DFT results

Calculations on Cu3Au-type MnPt₃ (parallel (FM) spin order) with GGA-PBEsol yield a net magnetization of 1.1 μB/atom. In experiments on MnPt3 (Cu3Au type, Pm-3m), the saturation moment per atom is 1.01 μB (0 K, ordered state).
Calculations on FePd₃Pt₄ (space group P4/mmm) (using the Mn₃FePt₄ cell parameters) with PBEsol+SOC yield a net magnetization of 0.5 μB/atom.
Calculations on FeGaMnV (space group F-43m) (+2.4% uniaxial deformation along [111]) with r²SCAN (remark: doubtful) yield a net magnetization of 1.1 μB/atom. In experiments on unstrained FeGaMnV (alloy, disordered L2_1-type Heusler, Fe/Mn mixed 50:50, Fm-3m), the saturation moment per atom is 0.23 μB (5 K, isothermal magnetization).
With DFT-LDA, we obtain for Cl₆CoNi (space group P-31m) (uniaxial strain ∥ [0001]: +3%, transverse dimensions constant) a net magnetization of 0.1 μB/atom.
Calculations on ClCoF (space group P2₁/m) (↑↑↓↓) with rev-vdW-DF2 yield a net magnetization of 0.0 μB/atom.
With r²SCAN, we obtain for Fe₅NiPdPt (space group Amm2) a net magnetization of 2.0 μB/atom.
With WC, we obtain for cubic perovskite F₃KNi ((001)-plane biaxial strain: -0.75%) a net magnetization of 0.0 μB/atom.
With HSE, we obtain for Co2Cu3Pt3 (space group Pm) (on the lattice of Co2Cu3Ni3) a net magnetization of 0.6 μB/atom.
With DFT-LDA, we obtain for AlCo₂Mo (space group Fm-3m) (AFM ↑↓↑↓) a net magnetization of 0.0 μB/atom.
Calculations on AgINi₂O₆ (space group R3) ((0001)-plane biaxial strain: -1%) with GAM (remark: not the ground state) yield a net magnetization of 0.2 μB/atom.
Calculations on MnPd₅ (space group Cmmm) with r²SCAN yield a net magnetization of 0.9 μB/atom.
Calculations on Co4AuSn5 (space group P4/mmm) with MS-PBEl yield a net magnetization of 0.4 μB/atom.
With DFT-LDA, we obtain for Au₂Cr (space group I4/mmm) (-1.2% uniaxial deformation along [001]) a net magnetization of 0.0 μB/atom.
With TM, we obtain for UFe2Si2 (space group I4/mmm) (+0.75% biaxial strain in the (001) plane) a net magnetization of 0.2 μB/atom.
With r²SCAN, we obtain for MnSb₄Se₈ (space group R-3m) ((0001)-plane biaxial strain: +0.8%) a net magnetization of 0.3 μB/atom.
With r²SCAN, we obtain for Ba₂NiO₆Re (space group Fm-3m) a net magnetization of 0.3 μB/atom. Experimentally, it has a saturation moment per atom of 0.1 μB.
Calculations on AlCo₂Ti (space group Fm-3m) (using the TiPt₂Al cell parameters) with TM yield a net magnetization of 0.3 μB/atom. When unstrained AlCo2Ti (L2_1, Fm-3m) is measured, the saturation moment per atom is 0.177 μB.
With GGA-PBEsol, we obtain for NiPd₄Rh (space group Amm2) a net magnetization of 0.5 μB/atom.
Calculations on gupeiite (Fe₃Si) (-2.4% uniaxial deformation along [001]) with GGA-PBEsol yield a net magnetization of 1.2 μB/atom. In experiments on unstrained Fe3Si (D0_3, Fm-3m), the saturation moment per atom is 1.27 μB (6.5 K, bulk, prepared at 800 C).
With r²SCAN, we obtain for MnPt₆Zn₅ (space group Immm) (remark: not the ground state) a net magnetization of 0.4 μB/atom.
Calculations on CuO₃Si (space group Pmma) with DFT-LDA (remark: not the ground state) yield a net magnetization of 0.2 μB/atom.
Calculations on Co₄Fe₄MnNi (space group P4mm) (using the MnFe₄Pt₄Ni cell parameters) with GGA-PBEsol yield a net magnetization of 2.2 μB/atom.
Calculations on BaCoLaO₆Ru (space group I-4) with HSE yield a net magnetization of 0.6 μB/atom.
With vdW-DF-C09, we obtain for TaFe4Au (space group F-43m) a net magnetization of 1.0 μB/atom.
Calculations on Mg6RuS6O2 (space group I4/mmm) with HSE yield a net magnetization of 0.1 μB/atom.
Calculations on Sr2CuCrO3S (space group Pmmn) (spins 90° spiral) with GGA-PBEsol yield a net magnetization of 0.0 μB/atom.
With LDA (VWN), we obtain for Co4Cu5 (space group I4/mmm) a net magnetization of 0.7 μB/atom.
With r²SCAN, we obtain for Co₅P₂Y₂ (space group P4/mmm) a net magnetization of 0.1 μB/atom.
With DFT-LDA, we obtain for a 2D sheet of Br₂CoCrS₂ (uniaxial ε = -1% along the shortest lattice translation) a net magnetization of 0.5 μB/atom.
With HSE06+D3(BJ), we obtain for Se₁₀Sn₃V₂ (space group P-3m1) a net magnetization of 0.1 μB/atom.
Calculations on CrF₆Hf (space group I4/mmm) (external pressure of 9 GPa) with CAM-B3LYP yield a net magnetization of 0.5 μB/atom.
With GGA-PBEsol, we obtain for YMn3Ga9 (space group C2/m) a net magnetization of 0.4 μB/atom.